Cd₄PbS₄Se (space group I4̄m2, No. 119), +3% (100) biaxial strain, out-of-plane dimension fixed by PBE+D3 => reciprocal of the direction-averaged inverse hole effective mass 1.565 m_e
AgAlCu (space group Imm2, No. 44) by MACE-MPA-0 (machine-learned potential) => formation energy from the elements -0.10 eV per atom
O₂SSeSr₂ (space group R3m, No. 160) by SevenNet-l3i5 (machine-learned potential) => atomic volume 24.2 Å3/atom
V₉Zr (space group P6̄m2, No. 187) by PW91 => calculated E_gap 0.00 eV
CsCl-type AgMg by GGA-PBE => atomic volume 18.5 Å3/atom [measured: volume 17.64 Å³/atom (diffraction)]
EuB6 (space group Pm-3m) by revPBE+U => net magnetization 1.00 μ_B/atom [measured: saturation moment per atom 1 μB (cubic hexaboride)]
GeSi₇ (space group Pmm2, No. 25), at 2 GPa by PET-OMat-S (machine-learned potential) => lowest Γ-point phonon frequency excluding acoustic modes (imaginary reported as negative) 110.3 cm⁻¹
CoRhRuTa (space group Pmmm, No. 47) by PET-OMat-S (machine-learned potential) => Voigt–Reuss–Hill shear modulus 125.5 GPa, Young's modulus E in the Hill approximation 321.5 GPa, Poisson's ratio (Hill) 0.281, longitudinal wave velocity of the polycrystalline aggregate 5.577 km s⁻¹, aggregate shear-wave velocity V_S 3.078 km s⁻¹, Debye temperature from elastic constants 424.6 K
Cs3RbCl4 (space group Cmmm), Cmmm order with 42% unlike pairs by PET-OMat-S (machine-learned potential) => formation energy from the elements -2.06 eV per atom
BiNbO₆Sr₂ (space group I4/m, No. 87) by TPSS => m_e* 0.59 m_e
BaNbO₆Sc₂ (space group R32, No. 155) by r²SCAN => DOS at the Fermi level 0.601 states/eV per atom
InO₃Sc (space group C2/m, No. 12) by GGA-PBEsol => atomic volume 12.6 Å3/atom